Crystal; Symmetry; System; Functional; Remark; Result; measured
CoAg6Cu5; Immm; -; r2SCAN; -; ΔE_f 0.18 eV atom⁻¹; -
Co6BGa2; P-62m; spins alternating (0001) planes; AM05; -; net magnetization 0.00 Bohr magnetons per atom; -
ordered Zr0.5Ti0.5O2; Pmmm; uniaxial [010] strain of +1.2%; PBE0; -; calculated direct gap E_g,dir 4.174 eV; unstrained Zr0.5Ti0.5O2 (alloy, Pbcn): band gap = 3.65 eV (diffuse reflectance at room temperature)
C16H22Br6F2As2Sn; P-1; -; rVV10; -; mean atomic volume 13.5 A^3/atom; -
CsPbBr3; I4/mcm; -; HSE06; -; "calculated direct gap E_g,dir 2.536 eV; energy relative to the Pnma phase 0.60 meV per atom"; -
Ta2O5; C2/m; -; PBEsol; -; mean atomic volume 17.9 A^3/atom; Ta2O5 (Pmmm): volume = 12.73 Å³/atom (diffraction)
Zr2FeSi3; P63/mmc; -; r2SCAN; -; mean atomic volume 14.5 A^3/atom; -
MnNiV2O7; C2; uniaxial [001] strain of -4.5%; r2SCAN; not the ground state; net magnetization 0.64 Bohr magnetons per atom; -
Ti2NiAs; P21/m; -; r2SCAN; -; N(E) within ~0.2 eV of E_F 0.742 states/eV per atom; -
CdSbO2F; P21/m; -; SevenNet-0+D3(BJ) (machine-learned potential); -; mean atomic volume 15.7 A^3/atom; -
MgCN2; R-3m; -1% uniaxial strain along [0001]; rev-vdW-DF2; -; "hole effective mass (harmonic mean over directions) 1.187 m_0; strain energy E_s 1.280 meV per atom; stress along the uniaxial loading direction (positive for tension) -3.526 GPa"; -
Ge5SnSe4Te2; Pmm2; -; MS-B86bl; doubtful: it includes the strain energy of another functional's geometry; ΔE_f 0.04 eV atom⁻¹; -
Hf2TiCrN4; P2/m; -; MACE-MPA-0 (machine-learned potential); -; configurational energy (Cmmm ordering taken as zero) -3.966 meV per atom; -
CsScMnI6; P312; ε_biax = +1.5% in the (0001) plane; MGGAC; -; net magnetization 0.56 Bohr magnetons per atom; -
Zr2Cu3AgGe4; C222; -; r2SCAN; -; ΔE_f -0.24 eV atom⁻¹; -
Ti6AlSn; Pmm2; -; PBEsol+DMFT; -; "highest long-lived on-site d-electron moment in the paramagnetic (PM) phase 0.227 μB; instantaneous d-shell moment (maximum over sites) 1.685 μB; quasiparticle mass renormalization 1.264"; -
CaSnC2O6; R-3; -; HSE06; -; calculated E_gap 4.78 eV; -
antiperovskite Co4N; -; -; PBEsol; -; net magnetization 1.24 Bohr magnetons per atom; -
LiNbPt2; P4/mmm; -; SCAN+rVV10; -; calculated E_gap 0.00 eV; -
TiFe4Zn; F-43m; +1.6% biaxial strain in the (110) plane, other dimensions held; r2SCAN; doubtful; "N(E) within ~0.2 eV of E_F 0.830 states/eV per atom; spin polarization near the Fermi level -43.99 %; maximum site-projected spin moment 2.198 μB"; -
Co3Ni2Si5; P4/mmm; -; LDA+SOC; -; net magnetization 0.08 Bohr magnetons per atom; -
cinnabar-type HgSe; P3221; same cell size and shape as HgS; TASK; -; calculated direct gap E_g,dir 1.238 eV; unstrained HgSe (F-43m): band gap = 0.0 eV (zero-gap material)
Mo2NbVSe8; Pmm2; -; r2SCAN; -; net magnetization 0.11 Bohr magnetons per atom; -
GeTi2C2Sn; I-4m2; -; HISS; -; mean atomic volume 16.8 A^3/atom; -
YCoGe; P63/mmc; same cell size and shape as UCoGe; PBEsol+SOC; -; calculated E_gap 0.00 eV; unstrained YCoGe (Pnma): band gap = 0 eV (a metal, no gap)
ordered TiS0.5Se1.25Te0.25; P3m1; -; rev-vdW-DF2; -; ΔE_f -1.18 eV atom⁻¹; -
MgAgAlSe3; Cm; -2% uniaxial strain along [010]; PBEsol; -; electron band mass 0.14 m_0; -
NaMg3CdP3; Pmm2; -; LDA; -; calculated E_gap 0.56 eV; -
ordered Sn2HgS1.5Te1.5; Pm; -; HSE06; -; calculated direct gap E_g,dir 0.976 eV; -
ordered Sn1.5Si2.5GeC3; P3m1; ε_biax = -0.8% in the (0001) plane; vdW-DF-cx; -; calculated E_gap 0.00 eV; -
Hf2TaTe6; C2/m; -; rVV10; without LO-TO splitting; maximum zone-center phonon frequency (no LO-TO splitting) 179 cm-1; -
Ca5PdCd4; P4/mmm; -; LDA; -; ΔE_f -0.45 eV atom⁻¹; -